DFT results

Within PBEsol, a (11-20) slab of Cd2 S1 Se1 in #156 (8.4 Å thick) is found to have a calculated energy band gap of 1.69 eV.

Within HSE06, K1 Rh1 Se2 in #160 is found to have a calculated energy band gap of 1.78 eV.

A (010) slab of C1 Si3 Sn2 in #8 (7.7 Å thick) was studied in HSE06, where its calculated energy band gap equals 0.00 eV.

Within HSE06, Mg1 Pt6 Sc1 in #123 is found to have a calculated energy band gap of 0.00 eV.

In4P3Sb in R3m was studied in SCAN+rVV10, where its calculated energy band gap equals 0.00 eV.

Al5 As4 In1 Sb2 in #6 was studied in HSE06@PBE, where its calculated energy band gap equals 1.28 eV.

A (11-20) slab of C1 Sc2 in #164 (6.6 Å thick) was studied in HSE06, where its calculated energy band gap equals 0.00 eV.

Within HSE06, As1 Fe2 Ni10 P1 in #139 is found to have a calculated energy band gap of 0.00 eV.

Within HSE06, a (100) slab of La1 O1 P1 Zn1 in #129 (10.0 Å thick) is found to have a calculated energy band gap of 1.68 eV. In the lab, bulk La1 O1 P1 Zn1 (P4/nmm) shows a band gap of 1.5 eV (approximate).

A (001) slab of Mo1 Pt1 Ti3 in #63 (6.6 Å thick) was studied in HSE06, where its calculated energy band gap equals 0.00 eV.

Nb1 V2 W9 in #71 was studied in BLYP, where its calculated energy band gap equals 0.00 eV.

A (110) slab of Rh1 Ti2 W1 (about 9 Å thick, with zirconium in place of the outermost titanium) was studied in r2SCAN, where its calculated energy band gap equals 0.00 eV.

Mo1 Te2 in #187 was studied in HSE12, where its calculated energy band gap equals 1.58 eV. As measured, Mo1 Te2 (2H, P63/mmc) has a band gap of 0.88 eV (300 K, infrared measurement at ambient conditions).

Within PBEsol, a (11-20) slab of Al2 B1 Ga1 P4 in #156 (9.2 Å thick) is found to have a calculated energy band gap of 1.05 eV.

The (010) surface of LaRuSi2 in P21/m (4.1 Å film) was studied in r²SCAN+SOC, where its calculated energy band gap equals 0.00 eV.

A (100) slab of Mo1 O8 V1 W2 in #35 (10.2 Å thick) was studied in r2SCAN (remark: doubtful: the gap is so narrow that the bands may be crossed or inverted), where its calculated energy band gap equals 0.03 eV.